{"compound": "ordered CdS0.8Se0.2", "space_group": "Imm2", "method": "PET-MAD-S 1.6 (machine-learned potential)", "E_f [eV per atom]": -0.81}
{"compound": "Hg4Se3S", "space_group": "P-43m", "method": "revPBE", "remark": "doubtful: it includes the strain energy of another functional's geometry", "alloy formation enthalpy from the F-43m parent compounds HgSe and HgS [meV/atom]": 3.768}
{"compound": "InGaSeTe", "space_group": "R3m", "system": "sheet, 1 layer", "method": "r2SCAN+D3(BJ)", "remark": "doubtful", "CBM depth below vacuum [eV]": 3.48}
{"compound": "RuO2", "space_group": "P42/mnm", "method": "DFT (r2SCAN)", "density of states within about 0.2 eV of the Fermi energy [states/eV per atom]": 0.486}
{"compound": "ordered In0.5Ga0.5Se", "space_group": "R3m", "system": "neutral In on the Ga site, 28-atom host supercell", "method": "HSE06@PBE", "calculated widest gap in the density of states around EF [eV]": 1.183, "calculated gap between the highest occupied and lowest unoccupied levels [eV]": 1.183}
{"compound": "thallium bismuth disulfide", "space_group": "R-3m", "system": "(11-20)-oriented surface, film thickness 4.1 Å", "method": "DFT (PBE)", "CBM depth below vacuum [eV]": 3.04}
{"compound": "Zr2IrAuSn2", "space_group": "R3m", "system": "(11-20)-oriented surface, film thickness 9.0 Å", "method": "DFT (PBE)", "remark": "doubtful: it includes the strain energy of another functional's geometry", "surface energy per unit area [J/m^2]": 1.61}
{"compound": "ordered Zr0.25Ti0.75Si2", "space_group": "Amm2", "method": "DFT (r2SCAN)", "density of states within about 0.4 eV of the Fermi energy [states/eV per atom]": 0.259}
{"compound": "ordered Al0.125In0.25Ga0.625As", "space_group": "Cm", "method": "DFT (PBE)", "E_f [eV per atom]": -0.32}
{"compound": "Ga4Al2SbAs5", "space_group": "Cm", "method": "DFT (r2SCAN)", "calculated band gap [eV]": 0.60}
{"compound": "ordered In0.8Ga0.2Sb", "space_group": "R3m", "system": "(11-20)-oriented surface, film thickness 9.3 Å", "method": "MACE-MPA-0 (machine-learned potential)", "surface energy per unit area [J/m^2]": 0.38}
{"compound": "nickel monosilicide", "system": "(001)-oriented slab, ~11 Å thick, outermost Ni replaced by Pd", "method": "DFT (PBE)", "work function Φ [eV]": 4.47}
{"compound": "ordered CuGa0.5Al0.5O2", "space_group": "C2/m", "system": "neutral Cu vacancy, (10-10)-oriented, in-plane biaxial strain of +2.4%, supercell size 32 atoms", "method": "HSE03", "calculated widest gap in the density of states around EF [eV]": 1.805, "calculated gap between the highest occupied and lowest unoccupied levels [eV]": 0.000, "M_tot per cell [μ_B]": 1, "highest spin moment of any atom [μ_B]": 0.319, "expt.": "undoped CuGa0.5Al0.5O2 (alloy, R-3m): band gap = 2.84 eV (optical absorption)"}
{"compound": "Pb3SnTe2S2", "space_group": "P4/mmm", "method": "MACE-MPA-0 (machine-learned potential)", "E_f [eV per atom]": -0.38}
{"compound": "ordered Ga0.375Al0.625As0.5Sb0.5", "space_group": "P3m1", "method": "PET-OMat-S (machine-learned potential)", "shear modulus (VRH average) [GPa]": 30.64, "VRH Young's modulus [GPa]": 76.79, "c11 [GPa]": 94.32, "c12 [GPa]": 34.38, "c13 [GPa]": 23.80, "c33 [GPa]": 114.6}
{"compound": "PdTeSe", "space_group": "P3m1", "system": "substitutional P impurity at the Se site, 1 out of 9", "method": "DFT (PBE)", "energy of substitution [eV]": 0.61}
{"compound": "alpha-cristobalite-like carbon dioxide", "space_group": "P41212", "system": "(100)-oriented surface, film thickness 8.2 Å", "method": "DFT (PBEsol)", "remark": "doubtful: it includes the strain energy of another functional's geometry", "surface energy per unit area [J/m^2]": -0.40}
{"compound": "ordered Hf0.5Ti0.5O2", "space_group": "P-421m", "system": "substitutional Pd impurity at the Hf site, 1 out of 4", "method": "r2SCAN0", "calculated widest gap in the density of states around EF [eV]": 3.281, "calculated gap between the highest occupied and lowest unoccupied levels [eV]": 3.281, "expt.": "Hf0.5Ti0.5O2 (orthorhombic, Pbcn): optical gap = 3.42 eV (film, annealed, indirect allowed transition, XPS Hf:Ti 0.38:0.62, optical absorption)"}
{"compound": "YLuO3", "space_group": "P-3m1", "method": "DFT (PBE)", "a-axis length [angstrom]": 3.618, "lattice parameter c [angstrom]": 11.65, "calculated density [g cm⁻³]": 7.840, "mean NN distance [angstrom]": 2.249, "shortest interatomic distance [angstrom]": 2.165}
{"compound": "ordered Ge0.5Si0.5O2", "space_group": "P21/c", "system": "(001)-oriented surface, film thickness 7.0 Å", "method": "DFT (PBEsol)", "CBM depth below vacuum [eV]": 4.26}
{"compound": "HfPdSi", "space_group": "Pnma", "system": "(001)-oriented surface, film thickness 7.6 Å", "method": "HSE03", "remark": "doubtful: the step to a band edge, which was taken from another method's bands, may not hold here", "work function Φ [eV]": 4.01}
{"compound": "AgSc", "system": "(110)-oriented slab, ~7 Å thick, outermost Sc replaced by La", "method": "DFT (PBE)", "work function Φ [eV]": 2.68}
{"compound": "Co2Ni2Cu", "space_group": "R-3m", "system": "(10-11) surface, 6.4 Å film", "method": "MACE-MPA-0 (machine-learned potential)", "surface energy per unit area [J/m^2]": 2.41}
{"compound": "Mg2CdO3", "space_group": "I4/mmm", "system": "(110)-oriented surface, film thickness 6.7 Å", "method": "PBE0@PBE", "calculated minimum direct band gap [eV]": 4.487}